Task: estimate the PET-OMat-S (machine-learned potential) result for AgCuPdSn (R3m) (remark: without LO-TO splitting).
Answer: highest optical phonon frequency at Γ 181 1/cm

Task: estimate the LCBOP (force field) result for cubic diamond (C) ([001] axis strained uniaxially by -1%) (remark: without LO-TO splitting).
Answer: highest optical phonon frequency at Γ 1199 1/cm
When unstrained C (diamond, Fd-3m) is measured, the highest zone-centre phonon is 1332 cm⁻¹ (single crystal, T2g, Raman).

Q: What does GFN1-xTB (tight binding) give for trigonal TiS₂ (P3̄m1) (biaxially strained by -3% in the (0001) plane) (remark: doubtful: it relaxed to a cell whose proportions differ from the given one's by over 8%; without LO-TO splitting)?
A: The highest optical phonon frequency at Γ is 332 1/cm.

Q: What does PBE+D3(BJ) give for cubic NaCl (Fm3̄m) (keeping the NaBr lattice) (remark: doubtful; without LO-TO splitting)?
A: The highest optical phonon frequency at Γ is 134 1/cm.
Measurements on NaCl (Fm-3m) find a highest zone-centre phonon of 164 cm⁻¹ (film, far-infrared transmission).

Task: estimate the GGA-PBE result for tetragonal ordered Sn₀.₅Ge₀.₅Se₀.₅Te₀.₅ (P4/mmm) (remark: without LO-TO splitting).
Answer: highest optical phonon frequency at Γ 102 1/cm

Q: What does MEAM (force field) give for tetragonal Fe₂Ni (I4/mmm) (remark: without LO-TO splitting)?
A: The highest optical phonon frequency at Γ is 242 1/cm.

Q: What does revPBE give for orthorhombic ordered Mg₀.₅Cd₀.₅S₀.₅Se₀.₅ (Pmm2) (remark: without LO-TO splitting)?
A: The highest optical phonon frequency at Γ is 316 1/cm.

Task: estimate the GGA-PBE result for trigonal Cd₂CaSb₂ (P3̄m1) (remark: without LO-TO splitting).
Answer: highest optical phonon frequency at Γ 156 1/cm

Task: estimate the EAM (force field) result for cubic AuPt₃ (Pm3̄m) (keeping the Ni₃Au lattice) (remark: without LO-TO splitting).
Answer: highest optical phonon frequency at Γ 223 1/cm

Task: estimate the PET-OMat-S (machine-learned potential) result for κ-AlFe₃C (Pm3̄m) (remark: without LO-TO splitting).
Answer: highest optical phonon frequency at Γ 681 1/cm

Q: What does MACE-MPA-0 (machine-learned potential) give for tetragonal ordered Sr₀.₅Ca₀.₅RuO₃ (I4̄2m) (remark: without LO-TO splitting)?
A: The highest optical phonon frequency at Γ is 620 1/cm.

Task: estimate the PET-OMAD-S (machine-learned potential) result for tetragonal ordered Ba₀.₅Sr₀.₅TiO₃ (P4mm) ([100] axis strained uniaxially by +2.4%) (remark: without LO-TO splitting).
Answer: highest optical phonon frequency at Γ 744 1/cm

Q: What does LDA give for cubic MgO (Fm3̄m) (biaxially strained by +1.5% in the (111) plane) (remark: without LO-TO splitting)?
A: The highest optical phonon frequency at Γ is 386 1/cm.
Experimentally, unstrained MgO (rocksalt, Fm-3m) has a highest zone-centre phonon of 396 cm⁻¹ (single crystal, 300 K, infrared spectroscopic ellipsometry).

Task: estimate the SevenNet-l3i5 (machine-learned potential) result for trigonal RuNi₂Co₃ (P3̄m1) (remark: without LO-TO splitting).
Answer: highest optical phonon frequency at Γ 333 1/cm

Q: What does SevenNet-0+D3(BJ) (machine-learned potential) give for monoclinic ordered AlAs₀.₇₅Sb₀.₂₅ (Cm) (remark: without LO-TO splitting)?
A: The highest optical phonon frequency at Γ is 328 1/cm.

Q: What does GGA-PBEsol give for tetragonal PbSiGe₂ (P4̄m2) (remark: without LO-TO splitting)?
A: The highest optical phonon frequency at Γ is 352 1/cm.